Crystal & Symmetry & Case & Theory & Remark & Result & experimental value \\
\hline
AgIn & P6̄m2, #187 & +0.75% uniaxial strain along [11-20] & GGA-PBE & without LO-TO splitting & highest optical phonon frequency at Γ 139 cm⁻¹ & - \\
rock-salt NaCl & Fm-3m & - & GGA-PBEsol & - & ε_∞ (isotropic average) 2.566; polarization-averaged long-wavelength refractive index 1.602; birefringence (n_e − n_o) 0.000 & electronic permittivity = 2.34, refractive index = 1.49 (halite, at 10600 nm) \\
SnZnS2 & R-3m & +3% uniaxial strain along [0001], other dimensions held & rev-vdW-DF2 & - & average nearest-neighbour interatomic distance 2.468 Å; minimum first-shell distance around Zn 2.300 Å; longest Zn–neighbour distance in the first coordination sphere 2.300 Å & - \\
Al₃Ga₃NP₅ & Cm, #8 & +3% uniaxial strain along [010] & r²SCAN & - & computed band gap 0.4 eV & - \\